Calculated properties

AlSb (F-43m), +3% biaxial strain in the (111) plane by GGA-PBE => atomic volume 32 Å^3/atom [measured: unstrained AlSb (F-43m): volume = 28.86 Å³/atom (diffraction)]
SnSiP<sub>2</sub> (#156) by PET-OMat-S (machine-learned potential) => c<sub>11</sub> 99.17 GPa, c<sub>12</sub> 17.09 GPa, c<sub>13</sub> 1.33 GPa, c<sub>33</sub> 3.00 GPa, c<sub>44</sub> 0.17 GPa
wurtzite copper(I) chloride (#186) by MS2 (remark: doubtful: it includes the strain energy of another functional's geometry) => E<sub>form</sub> -0.3 eV per atom [measured: CuCl (F-43m): formation enthalpy = -137.2 kJ/mol]
beta-MoSi2 (P6222), +2.4% uniaxial strain along [1-100], other dimensions held by GGA-PBEsol => strain energy 9.375 meV atom⁻¹, uniaxial stress σ (positive in tension) 9.296 GPa
wurtzite magnesium oxide, ε<sub>biax</sub> = -1% in the (10-10) plane by GGA-PBE => calculated E<sub>g</sub> (direct) 3.428 eV [measured: unstrained MgO (rock-salt, Fm-3m): band gap = 7.8 eV (approximate)]
lead bromide (#186) by DFT-LDA => calculated energy gap 2.4 eV [measured: PbBr2 (Pnma): band gap = 4.1 eV (8 K, two-photon excitation spectroscopy)]
GeSi3 (P-6m2) by GW (G₀W₀@PBE) => calculated energy gap 0.8 eV
BiScSe<sub>2</sub>Te, two-dimensional crystal by PET-OMat-S (machine-learned potential) => lowest zone-center optical phonon frequency (negative if imaginary) 47.36 1/cm
Ti<sub>3</sub>SrBa<sub>2</sub>O<sub>9</sub> (#65) by vdW-DF-C09 => calculated energy gap 1.8 eV
Pb<sub>2</sub>SiC (#8) by r²SCAN => E<sub>form</sub> 0.6 eV per atom
FeLiP (#129), uniaxially strained by +4.5% along [110], zero transverse strain by DFT-LDA => density of states N(E) averaged over approximately E<sub>F</sub> ± 0.2 eV 0.498 states/eV per atom
rock-salt scandium antimonide (#225) by GGA-PBEsol => total density of states (TDOS) at E<sub>F</sub> 0.178 states/eV per atom, mean carrier speed at the Fermi energy 6.838 10⁵ m/s, G<sub>H</sub> 36.60 GPa, Young's modulus (Voigt–Reuss–Hill average) 93.89 GPa, c<sub>11</sub> 169.1 GPa, c<sub>12</sub> 23.38 GPa